Simulation summary

Calculations on PX-phase TiPbO3 (uniaxial strain ε = +1% along [001]) with PBE yield a cell volume per atom of 15.3 Å3/atom. Experiment gives unstrained TiPbO3 (I4/m) a volume of 14.65 Å³/atom (293 K, diffraction).
With MACE-MPA-0 (machine-learned potential), we obtain for Ti2Hf3N5 [No. 166] (-2.4% biaxial strain parallel to (0001)) a cell volume per atom of 10.6 Å3/atom.
With PET-OMat-S (machine-learned potential), we obtain for Ge3As4 [No. 215] a cell volume per atom of 24.2 Å3/atom.
With PBEsol, we obtain for Hg2BaSi2Se7 [No. 7] a cell volume per atom of 28.8 Å3/atom.
With PW91, we obtain for MgO a cell volume per atom of 9.8 Å3/atom. Experiment gives MgO (Fm-3m) a volume of 9.33 Å³/atom (298 K, diffraction).
With PET-OMAD-S (machine-learned potential), we obtain for Cd2STe [No. 156] (+0.75% biaxial strain parallel to (0001)) a cell volume per atom of 29.5 Å3/atom.
With MS2, we obtain for wurtzite InN [P63mc] (-2% biaxial strain in the (10-10) plane) a cell volume per atom of 15.2 Å3/atom. In experiments on unstrained InN (P63mc), the volume is 15.39 Å³/atom (diffraction).
Calculations on PbGe [F-43m] with LDA yield a cell volume per atom of 29.3 Å3/atom.